When Al₂In₂NPAs₂ (C2, monoclinic) is calculated with PET-OMAD-S (machine-learned potential), the total energy with respect to the Pmm2-ordered phase is -36.48 meV/atom. When Ru₅Co₃PtNi (P4mm, tetragonal) is calculated with DFT (PBEsol) (remark: doubtful), the N(E) within ~0.2 eV of EF is 1.289 states/eV per atom and the spin polarization P close to the Fermi level is -4.74 %. We ran SevenNet-0 (machine-learned potential) on CoCr₂SnO₆ (R3, rhombohedral) and found that its C44 is 61.65 GPa, its Poisson's ratio (Voigt–Reuss–Hill average) is 0.348, its polycrystalline P-wave velocity is 6.614 km/s, its transverse wave speed cT in a polycrystalline solid is 3.196 km/s and its Debye temperature from elastic wave velocities is 481.5 K. When BaSbH (P1, triclinic) (-1.5% equibiaxial strain in (010)) is calculated with SevenNet-0 (machine-learned potential), the E_strain is 1.596 meV/atom and the average in-plane stress (σxx + σyy)/2 (tensile > 0) is -0.561 GPa. When C2H4Sb4 (P21/c) (-2% biaxial strain in the (010) plane) is calculated with rVV10, the V/N is 18.1 Å³ per atom. When Pb₃NiN₂O (P4/mmm, tetragonal) is calculated with r2SCAN+SOC, the total magnetic moment per atom is 0.20 Bohr magnetons per atom. We ran rev-vdW-DF2 on rutile TaO2 (P42/mnm) and found that its calculated bandgap energy is 0.00 eV. When TaO2 (P42/mnm) is measured, the band gap is 0.3 eV (film, spectroscopic ellipsometry). When MgZnO₂ (I4̄2d, tetragonal) (+0.75% equibiaxial strain in (001)) is calculated with evGW@r2SCAN, the calculated bandgap energy is 5.04 eV. As measured, MgZnO2 (alloy, P63mc) has a band gap of 4.5 eV (film). We ran DFT (PBEsol) on VHfS4 (I-4) (spins ferromagnetic) and found that its formation energy from the elements is -0.84 eV/atom. We ran DFT (r2SCAN) on NbVI₆ (P3̄1m, trigonal) and found that its total magnetic moment per atom is 0.25 Bohr magnetons per atom. We ran DFT (r2SCAN) on cubic SnTiO₃ (Pm3̄m, cubic) (Pm-3m starting model) (remark: doubtful: it includes the strain energy of another functional's geometry) and found that its formation energy from the elements is -2.33 eV/atom. We ran DFT (PBEsol) on Ba2TcS4 (I4/mmm) and found that its formation energy from the elements is -1.38 eV/atom. When MgAu₂SiS₂Se₂ (C2, monoclinic) is calculated with DFT (PBEsol), the static dielectric constant κ is 12.1. We ran vdW-DF-cx on Ni₅Al₆ (Immm, orthorhombic) (+2% equibiaxial strain in (001)) and found that its N(E) within ~0.4 eV of EF is 0.402 states/eV per atom. We ran SevenNet-l3i5 (machine-learned potential) on Al₅Sb₃Se₃ (Pmm2, orthorhombic) and found that its lowest zone-centre optic mode frequency (negative when imaginary) is 36.74 cm⁻¹. When AgIrS2 (P-3m1) (on the lattice of NaIrS2) is calculated with HISS, the calculated lowest direct bandgap is 2.257 eV, the C11 is 195.4 GPa, the C12 is 72.40 GPa, the C13 is 69.09 GPa, the C33 is 111.3 GPa and the C44 is -3.70 GPa. When KRuO₃ (Pm3̄m, cubic) is calculated with DFT (PBEsol), the N(E) within ~0.4 eV of EF is 0.734 states/eV per atom. When C₁₄H₁₆Cl₂N₂O₆ (P1̄, triclinic) (under 2 GPa pressure) is calculated with r2SCAN+D3(BJ)-ATM (remark: doubtful), the harmonic average of the effective mass of holes over crystal directions is 4.147 m_0. We ran DFT (PBEsol) on La2N3 (P-3m1) and found that its lowest zone-centre optic mode frequency (negative when imaginary) is 69.00 cm⁻¹. We ran DFT (PBEsol) on Ca₄Mg₂As₂BiSb (Cm, monoclinic) (uniaxially strained by +0.5% along [001]) and found that its harmonic average of the effective mass of holes over crystal directions is 0.417 m_0, its E_strain is 0.088 meV/atom and its uniaxial normal stress (compression negative) is 0.232 GPa. We ran hybrid DFT (HSE06) on Zr3MoC4 (I4/mmm) and found that its bulk modulus K is 267 GPa. When Ir₃Au (I4/mmm, tetragonal) is calculated with PET-OMat-S (machine-learned potential), the V/N is 15.2 Å³ per atom. We ran PET-OMat-S (machine-learned potential) on Cu₃MnSe₂S₂ (Cmm2, orthorhombic) and found that its lowest zone-centre optic mode frequency (negative when imaginary) is 65.16 cm⁻¹. When PuSi₃ (Pm3̄m, cubic) is calculated with DFT (r2SCAN) (remark: not the ground state; doubtful), the N(E) within ~0.2 eV of EF is 1.013 states/eV per atom, the Hill shear modulus is 63.97 GPa, the E_Hill is 157.7 GPa, the C11 is 193.6 GPa, the C12 is 50.66 GPa and the C44 is 59.41 GPa. When Cl (Cmce, orthorhombic) is calculated with QSGW (remark: doubtful: the step to a band edge, which was taken from another method's bands, may not hold here), the calculated bandgap energy is 7.44 eV. When Cd₃Sn₄GeO₈ (Pm, monoclinic) (under 3 GPa pressure) is calculated with r2SCAN+rVV10 (remark: doubtful: this method may have relaxed the cell to another structure than the given one), the V/N is 15.8 Å³ per atom. When TlNbF₈ (Amm2, orthorhombic) is calculated with evGW0@r2SCAN, the onset energy of strong light absorption (abs. coeff. 10/μm) is 6.618 eV, the R(589 nm) is 5.322 %, the refractive index at 589 nm is 1.600, the imaginary refractive index (589 nm) is 0.000, the refractive index at 193 nm is 1.867 and the imaginary refractive index (193 nm) is 0.133. We ran DFT (r2SCAN) on AgCu2SbS4 (I-42m) and found that its formation energy from the elements is -0.28 eV/atom. When Mg₂LaZnAs₃ (P6₃/mmc, hexagonal) is calculated with PET-OMAD-S+D3(BJ) (machine-learned potential), the bulk modulus K is 60 GPa. We ran Stillinger-Weber (force field) on CdZn₅S₅Se (P3m1, trigonal) (remark: without LO-TO splitting) and found that its highest optical phonon frequency at Γ is 460 cm⁻¹. When BaTiS₄ (C2/c, monoclinic) (+2% biaxial strain parallel to (100), zero out-of-plane strain) is calculated with WC (remark: doubtful), the harmonic average of the effective mass of holes over crystal directions is 1.181 m_0. We ran DFT (r2SCAN) on YNiAl₄Ge₂ (R3̄m, rhombohedral) and found that its formation energy from the elements is -0.57 eV/atom.